When YSbS (P4/nmm) is calculated with r2SCAN meta-GGA, the volume per atom is 23.9 Å³ per atom.

We ran r2SCAN+D4 on Ti(N3)Cl3 (P-1) and found that its volume per atom is 20.4 Å³ per atom.

We ran r2SCAN+D4 on Ge3Ir2Te3 (R-3) and found that its volume per atom is 22.6 Å³ per atom.

We ran GGA-PBE on Li3Hg intermetallic (P6_3/mmc) and found that its volume per atom is 17.9 Å³ per atom. Measurements on Li3Hg (Fm-3m) find a volume of 17.65 Å³/atom (diffraction).

When LiPd2Cu intermetallic (P4/mmm) is calculated with r2SCAN meta-GGA, the volume per atom is 13.1 Å³ per atom.

When Na3LaS3 (I4132) is calculated with r2SCAN meta-GGA, the volume per atom is 28.2 Å³ per atom.

When strontium silver antimonide (SrAg2Sb2) (C2/m) is calculated with GGA-PBEsol, the volume per atom is 25.4 Å³ per atom.

We ran optB86b-vdW on gold chloride (AuCl) (I4_1/amd) and found that its volume per atom is 24.8 Å³ per atom.

When KNaAg2Cl4 (Cmmm) is calculated with r2SCAN meta-GGA, the volume per atom is 23.3 Å³ per atom.

When TlSbS2 (C2/c) is calculated with GGA-PBE, the volume per atom is 30.8 Å³ per atom. As measured, TlSbS2 (P-1) has a volume of 26.66 Å³/atom (diffraction).

We ran GGA-PBEsol on LaIn2 intermetallic (Imma) and found that its volume per atom is 27.3 Å³ per atom.

When Zr2PSe2 (R-3m) is calculated with r2SCAN+rVV10, the volume per atom is 22.4 Å³ per atom.

When magnesium phosphide (Mg3P2) (P-4m2) is calculated with HSE06 hybrid DFT, the volume per atom is 21.9 Å³ per atom. Measurements on Mg3P2 (Pn-3m) find a volume of 20.75 Å³/atom (diffraction).

When Hg3Ga2Te5Br2 (Amm2) is calculated with vdW-DF-cx, the volume per atom is 32.5 Å³ per atom.

When barium palladium silicide (Ba4Pd5Si3) (R3) is calculated with r2SCAN meta-GGA, the volume per atom is 25.7 Å³ per atom.

When Zr2ReAg (P4/mmm) is calculated with r2SCAN meta-GGA, the volume per atom is 19.1 Å³ per atom.

When Ba2PtBi2 intermetallic (Imm2) is calculated with r2SCAN meta-GGA, the volume per atom is 35.9 Å³ per atom.

When strontium tantalum oxide (SrTa2O6) (P-31m) is calculated with r2SCAN meta-GGA, the volume per atom is 14.4 Å³ per atom. Measurements on SrTa2O6 (Pnma) find a volume of 13.12 Å³/atom (diffraction).

We ran r2SCAN+D4 on tantalum telluride (TaTe3) (P2_1/m) and found that its volume per atom is 28.7 Å³ per atom.

When Ti2SiH (I4/mcm) is calculated with r2SCAN meta-GGA, the volume per atom is 12.0 Å³ per atom.

We ran GGA-PBEsol on LiNi2Be intermetallic (Fm-3m) and found that its volume per atom is 9.3 Å³ per atom.

We ran r2SCAN meta-GGA on cesium hafnium chloride (Cs2HfCl6) (P-3m1) and found that its volume per atom is 31.8 Å³ per atom.

We ran r2SCAN meta-GGA on LiPbSn2 intermetallic (P4/mmm) and found that its volume per atom is 25.7 Å³ per atom.

We ran r2SCAN meta-GGA on BaZr(AsO4)2 (C2/m) and found that its volume per atom is 16.0 Å³ per atom.